Computed values

When cubic NaClO₃ is calculated with LDA, the aggregate shear modulus is 18.0 GPa, the tensile modulus (isotropic) is 46.7 GPa, the isotropic Poisson's ratio is 0.293, the single-crystal elastic constant C11 is 70.4 GPa, the single-crystal elastic constant C12 is 21.3 GPa and the single-crystal elastic constant C13 is 21.3 GPa. As measured, it has a shear modulus of 13.56 GPa (cubic, 298 K, Hill average of single-crystal constants, resonance), a Poisson's ratio of 0.271 (cubic, 298 K, Hill average of single-crystal constants, ultrasonic pulse), a C11 of 49.9 GPa (single crystal, 293 K, ultrasonic) and a C12 of 14.2 GPa (cubic, single crystal, 298 K). When Cr₂GeC MAX phase is calculated with optB86b-vdW, the aggregate shear modulus is 91.4 GPa, the tensile modulus (isotropic) is 237 GPa, the isotropic Poisson's ratio is 0.297, the single-crystal elastic constant C11 is 295 GPa, the single-crystal elastic constant C12 is 136 GPa and the single-crystal elastic constant C13 is 138 GPa. When Cr2GeC (P63/mmc) is measured, the shear modulus is 80 GPa (ultrasound), the Young's modulus is 245 GPa and the Poisson's ratio is 0.29 (211 MAX phase). We ran PBE on AlB2-type ZrB₂ (space group #191) and found that its aggregate shear modulus is 231 GPa, its tensile modulus (isotropic) is 524 GPa, its isotropic Poisson's ratio is 0.135, its single-crystal elastic constant C11 is 562 GPa, its single-crystal elastic constant C12 is 57.2 GPa and its single-crystal elastic constant C13 is 122 GPa. In the lab, it shows a shear modulus of 231.7 GPa (single crystal, 300 K, rectangular parallelepiped resonance), a Young's modulus of 489 GPa (AlB2 type (C32), ceramic, 99.8% dense), a Poisson's ratio of 0.11 (polycrystal), a C11 of 568 GPa (hexagonal), a C12 of 56.9 GPa (single crystal, 300 K) and a C13 of 121 GPa (hexagonal). We ran PBE+D3 on lillianite (Bi₂Pb₃S₆) and found that its aggregate shear modulus is 16.2 GPa, its tensile modulus (isotropic) is 44.2 GPa, its isotropic Poisson's ratio is 0.363, its single-crystal elastic constant C11 is 96.0 GPa, its single-crystal elastic constant C12 is 41.9 GPa and its single-crystal elastic constant C13 is 32.6 GPa. When SnTi₂C MAX phase is calculated with LDA, the aggregate shear modulus is 106 GPa, the tensile modulus (isotropic) is 260 GPa, the isotropic Poisson's ratio is 0.226, the single-crystal elastic constant C11 is 296 GPa, the single-crystal elastic constant C12 is 94.1 GPa and the single-crystal elastic constant C13 is 87.5 GPa. Measurements on it find a shear modulus of 83.9 GPa, a Young's modulus of 207.4 GPa and a Poisson's ratio of 0.24. When chalcopyrite AlCuS₂ is calculated with BEEF-vdW, the aggregate shear modulus is 34.6 GPa, the tensile modulus (isotropic) is 89.9 GPa, the isotropic Poisson's ratio is 0.300, the single-crystal elastic constant C11 is 102 GPa, the single-crystal elastic constant C12 is 57.9 GPa and the single-crystal elastic constant C13 is 61.9 GPa. We ran MS2 on pyrite-type NiS₂ (space group #205) and found that its aggregate shear modulus is 71.0 GPa, its tensile modulus (isotropic) is 170 GPa, its isotropic Poisson's ratio is 0.201, its single-crystal elastic constant C11 is 195 GPa, its single-crystal elastic constant C12 is 45.1 GPa and its single-crystal elastic constant C13 is 45.1 GPa. We ran r2SCAN+D4 on rutile ZnF₂ (space group #136) and found that its aggregate shear modulus is 36.3 GPa, its tensile modulus (isotropic) is 98.8 GPa, its isotropic Poisson's ratio is 0.362, its single-crystal elastic constant C11 is 132 GPa, its single-crystal elastic constant C12 is 109 GPa and its single-crystal elastic constant C13 is 99.3 GPa. As measured, ZnF2 (P42/mnm) has a shear modulus of 39.4 GPa, a Poisson's ratio of 0.334 (rutile, 296 K, Hill average from single-crystal elastic constants, ultrasonic pulse), a C11 of 125.5 GPa, a C12 of 91.8 GPa and a C13 of 83 GPa.